Calculated properties

Compound	Space group	Method	Mean atomic volume [Å^3/atom]	experiment
rhombohedral LaGaO3	R-3c	DFT (PBEsol)	11.7	volume 11.91 Å³/atom (diffraction)